Simulation summary

## cubic Y3AlO [Pm-3m, #221]
DFT-PBEsol results
direction-averaged Drude plasma frequency: 4.059 eV
mean ρ0 × λ over crystal directions: 14.54 10⁻¹⁶ Ω m²
ν (Hill average): 0.245
polycrystalline P-wave velocity: 5.748 km s⁻¹
transverse acoustic velocity vT in polycrystalline form: 3.339 km s⁻¹
elastic Debye temperature θD: 403.5 K

## trigonal Cd4HgZnTe6 [P3m1, #156]
RS-DDH results
theoretical minimum direct energy gap: 1.013 eV

## CsTaO3 [Pm-3m]
DFT-r2SCAN results
density ρ: 8.654 g/cc
mean NN distance: 2.225 Å
unit-cell parameter a: 4.110 Å
average distance from the Cs site to its 12 nearest neighbors: 2.906 Å

## hexagonal AlIn2GaO6 [P-6m2, #187]
PET-OMat-S (machine-learned potential) results
minimum optical phonon frequency ω_min at the Γ point (imaginary modes negative): 86.21 1/cm
mean phonon thermal conductivity κph at a temperature of 300 K: 16.08 W/(m·K)
in-plane (⊥ c) lattice thermal conductivity at 300 K: 17.55 W/(m·K)
phonon thermal conductivity along the c-axis at 300 K: 13.13 W/(m·K)
directionally averaged lattice thermal conductivity at 300 K without isotope scattering: 16.14 W/(m·K)

## rhombohedral Nb2V3Al [R-3m, #166], (11-20) in-plane biaxial strain of -2.4%
DFT-HSE06 results
theoretical band gap: 0.0 eV

## hexagonal HfGe [P63/mmc, #194], initial structure: wurtzite
MS2 results
volume: 24 Å³/atom

## η-AuSn4 [Ccce, #68], ε = +1.6% along [100], all other strain components zero
DFT-PBEsol results
remark: doubtful
strain-induced change in total energy: 1.813 meV/atom

## Ba2ZrPbO6 [I4/m]
DFT-PBEsol results
remark: doubtful: the cell is unstable against strain in DFT
C11: 226.9 GPa
C12: 85.99 GPa
C13: 91.70 GPa
C33: 262.2 GPa
C44: -19.27 GPa

## BiCuO4 [Cmmm], +1% biaxial strain in the (001) plane, other dimensions held
HISS results
remark: doubtful: it relaxed to a cell whose proportions differ from the given one's by over 8%
electronic DOS in a window of about ±0.2 eV centered on the Fermi energy: 0.156 states/eV per atom
strain-induced change in total energy: 2.958 meV/atom
average in-plane stress (tensile positive): 4.142 GPa

## monoclinic MgZn2AsClI2 [Pm, #6]
DFT-r2SCAN results
static dielectric constant κ: 8

## tetragonal Ta2Nb [P4/nmm, #129]
PET-OMat-S (machine-learned potential) results
C44: 6.05 GPa
ν (Hill average): 0.457
polycrystalline P-wave velocity: 3.830 km s⁻¹
transverse acoustic velocity vT in polycrystalline form: 1.080 km s⁻¹
elastic Debye temperature θD: 139.2 K

## rhombohedral SrMgAuGa [R3m, #160]
DFT-r2SCAN results
remark: doubtful
average Fermi velocity: 5.206 10⁵ m/s

## WSi [P213], on the lattice of CrSi
DFT-PBEsol results
electronic DOS in a window of about ±0.2 eV centered on the Fermi energy: 0.475 states/eV per atom

## tetragonal CaAuMgSi2 [I-4m2, #119]
DFT-HSE06 results
C33: 158.7 GPa
C44: 58.08 GPa
ν (Hill average): 0.242
polycrystalline P-wave velocity: 5.098 km s⁻¹
transverse acoustic velocity vT in polycrystalline form: 2.974 km s⁻¹
elastic Debye temperature θD: 365.8 K

## Zr3Ag [Pm-3n]
DFT-PBEsol results
electronic DOS in a window of about ±0.2 eV centered on the Fermi energy: 1.307 states/eV per atom

## Cs2MgCdAs2 [P-4m2]
DFT-HSE06 results
theoretical minimum direct energy gap: 1.320 eV

## rhombohedral SrCaPt3Zn [R3m, #160], uniaxial [1-100] strain of +0.75%
r2SCAN+SOC results
electronic DOS in a window of about ±0.2 eV centered on the Fermi energy: 0.278 states/eV per atom
strain-induced change in total energy: 0.561 meV/atom
stress along the uniaxial loading direction (positive for tension): 1.232 GPa

## rhombohedral LiLaSe2 [R-3m, #166]
DFT-PBEsol results
remark: without LO-TO splitting
top zone-centre optical mode: 247 1/cm

## cubic HfAuIn [F-43m, #216]
DFT-PBEsol results
K0: 127 GPa

## orthorhombic tridymite (SiO2) [C2221, #20], (100) in-plane biaxial strain of -1%
HISS results
theoretical band gap: 8.5 eV
experiment: unstrained SiO2 (phase not stated): band gap = 9.0 eV (indirect)

## monoclinic Ag2N2C2SO [Pm, #6]
rVV10 results
elastic Debye temperature θD: 128.5 K

## Nb2W2CN [I-4m2]
DFT-HSE06 results
theoretical band gap: 0.0 eV

## VWP2 [P-3m1]
DFT-r2SCAN results
electronic DOS in a window of about ±0.2 eV centered on the Fermi energy: 0.431 states/eV per atom
average Fermi velocity: 4.182 10⁵ m/s
direction-averaged Drude plasma frequency: 4.196 eV
bare in-plane plasma frequency ωp,ab: 3.823 eV
intraband plasma energy for polarisation parallel to the c axis: 4.858 eV
mean ρ0 × λ over crystal directions: 13.24 10⁻¹⁶ Ω m²

## Al3NP2 [P63mc], at 5 GPa
r2SCAN+D4 results
theoretical minimum direct energy gap: 0.645 eV

## monoclinic Co2Al5 [C2/m, #12]
DFT-r2SCAN results
e-ph coupling constant: 0.282
average distance an electron travels between collisions at 300 K: 8.665 nm

## orthorhombic BaAgAuTe2 [Cmme, #67]
optPBE-vdW results
ΔHf: -0.7 eV atom⁻¹

## tetragonal BaMgBiF [P4/nmm, #129]
PET-MAD-S 1.6 (machine-learned potential) results
remark: without LO-TO splitting
top zone-centre optical mode: 272 1/cm

## monoclinic Na2Li2PtO4 [C2/m, #12]
DFT-PBEsol results
K0: 69 GPa

## orthorhombic Sr2P [Pnnm, #58]
WC results
electronic DOS in a window of about ±0.2 eV centered on the Fermi energy: 0.923 states/eV per atom

## NaBC [P63/mmc], +1.5% biaxial strain in the (0001) plane
DFT-r2SCAN results
static dielectric constant κ: 11

## rhombohedral B5PAsSb3 [R3m, #160], (10-10) biaxial strain, ε∥ = +1.5%, ε⊥ = 0
DFT-PBEsol results
remark: without LO-TO splitting
top zone-centre optical mode: 723 1/cm

## NiAs-type VS [P63/mmc]
SevenNet-0 (machine-learned potential) results
volume: 13 Å³/atom
experiment: volume = 14.21 Å³/atom (diffraction)